Computed values

Formula  Symmetry  System  Method  Remark  Result  experiment
Cs2PtI6  No. 225  -  DFT (r2SCAN)  -  lattice constant a 11.57 Å; density 5.244 g/cm³; mean distance to the nearest neighbour 3.010 Å; shortest distance between two atoms 2.701 Å  a = 11.37 Å (powder)
LaPtSb  No. 216  neutral V_{Sb} center, 24-atom cell  DFT (PBEsol)  doubtful  net spin moment of the cell 0.391 μB; largest spin moment on one atom 0.013 μB  -
α-AlF3  R-3c  -  DFT (PBEsol)  -  volume 11.1 Å³/atom  volume 10.90 Å³/atom (diffraction)
wurtzite AlAs  P63mc  (11-20) surface, 10.0 Å film  HSE06@PBE  -  calculated smallest direct gap 2.416 eV  bulk AlAs (F-43m): smallest direct gap 3.0 eV (approximate)
CrMoCN  No. 156  -  DFT (PBE)  doubtful  elastic Debye temperature 846.9 K  -
CoWMo2Si8  No. 71  -  MACE-MPA-0 (machine-learned potential)  -  formation energy -0.32 eV/atom  -
FeSb2  Pnnm  (010) surface, 13.0 Å film  DFT (PBE)  -  density of states within about 0.2 eV of the Fermi level 0.835 states/eV per atom; spin polarisation near the Fermi level -31.13 %; largest spin moment on one atom 2.038 μB  -
LiZn3  No. 194  (0001) surface, 6.6 Å film  DFT (PBEsol)  -  work function 4.24 eV  -
GeSi2N4  No. 11  (010) surface, 6.0 Å film  PBE0@PBE  -  electron affinity 3.85 eV  -
ordered In0.75Ga0.25Se  No. 6  -  PBE+D3(BJ)  -  lattice constant a 6.870 Å; lattice constant b 3.960 Å; lattice constant c 8.517 Å; density 5.437 g/cm³; mean distance to the nearest neighbour 2.587 Å; β of the conventional cell 105.8 °  -
Hf3ZnN  Cmcm  O substituting for N, 1 in 6  DFT (r2SCAN)  -  density of states within about 0.4 eV of the Fermi level 0.537 states/eV per atom  -
Ge2Si5  Imm2  neutral Si interstitial, 28-atom cell, Si-rich  MACE-MPA-0 (machine-learned potential)  -  formation energy 3.07 eV  -